Within r2SCAN+D4, (SeCl3)(SO3Cl) in P-3 is found to have an average volume per atom of 22.3 Å3/atom.
orthorhombic TaNiP in Pnma, #62 was studied in DFT-r2SCAN, where its average volume per atom equals 12.7 Å3/atom.
Within DFT-r2SCAN, cubic MgNiRhGa in F4̄3m, #216 is found to have an average volume per atom of 13.3 Å3/atom.
Within DFT-r2SCAN, monoclinic NaLi₄F₅ in C2/m, #12 is found to have an average volume per atom of 8.9 Å3/atom.
orthorhombic NaCaC₈ in Cmmm, #65 was studied in r2SCAN+rVV10, where its average volume per atom equals 10.0 Å3/atom.
tetragonal LiSnTeI in P4/mmm, #123 was studied in r2SCAN+rVV10, where its average volume per atom equals 30.0 Å3/atom.
tetragonal Li₂(N₃)Cl in P4₂/mmc, #131 was studied in DFT-PBE, where its average volume per atom equals 18.7 Å3/atom.
Within DFT-r2SCAN, hexagonal PaAl₂ in P6₃/mmc, #194 is found to have an average volume per atom of 19.5 Å3/atom.
tetragonal BaP₂O₆ in I4̄2d, #122 was studied in DFT-r2SCAN, where its average volume per atom equals 14.5 Å3/atom. When BaP2O6 (P212121) is measured, the volume is 13.95 Å³/atom (293 K, diffraction).
LuCmO3 in Cm was studied in DFT-r2SCAN, where its average volume per atom equals 14.1 Å3/atom.
Within DFT-r2SCAN, cubic FeSeS in P2₁3, #198 is found to have an average volume per atom of 14.6 Å3/atom.
Within r2SCAN+rVV10, rhombohedral YAuSn in R3m, #160 is found to have an average volume per atom of 24.3 Å3/atom. In the lab, YAuSn (P63mc) shows a volume of 22.87 Å³/atom (diffraction).
cubic BN in F4̄3m, #216 was studied in vdW-DF-cx, where its average volume per atom equals 5.9 Å3/atom. In experiments on it, the volume is 5.91 Å³/atom (diffraction).
Within DFT-PBE, CeB3N4 in P-62c is found to have an average volume per atom of 9.0 Å3/atom.
Within DFT-r2SCAN, Ti4Si2O11 in P-1 is found to have an average volume per atom of 10.7 Å3/atom.
tetragonal Sr₂MnPtO₆ in I4/m, #87 was studied in DFT-PBE, where its average volume per atom equals 12.1 Å3/atom.
monoclinic La₄BiO₄I in C2/m, #12 was studied in r2SCAN+rVV10, where its average volume per atom equals 22.8 Å3/atom.
Within DFT-PBE, NaLuTe2 in R-3m is found to have an average volume per atom of 31.1 Å3/atom.
CsAg3Se2 in C2/m was studied in r2SCAN+rVV10, where its average volume per atom equals 25.6 Å3/atom. In experiments on it, the volume is 26.02 Å³/atom (diffraction).
tetragonal Li₄GeSe₄ in I4̄2m, #121 was studied in HSEsol, where its average volume per atom equals 22.9 Å3/atom.
BiOF in Cc was studied in DFT-HSE06, where its average volume per atom equals 21.9 Å3/atom. Experiment gives BiOF (P4/nmm) a volume of 14.66 Å³/atom (diffraction).
orthorhombic YNi₄CuSi₃ in Cmcm, #63 was studied in DFT-r2SCAN, where its average volume per atom equals 13.6 Å3/atom.
Within r2SCAN+rVV10, TlReOCl5 in C2 is found to have an average volume per atom of 24.0 Å3/atom.
Within DFT-r2SCAN, monoclinic Li₁₄Si₃O₁₃ in C2, #5 is found to have an average volume per atom of 9.0 Å3/atom.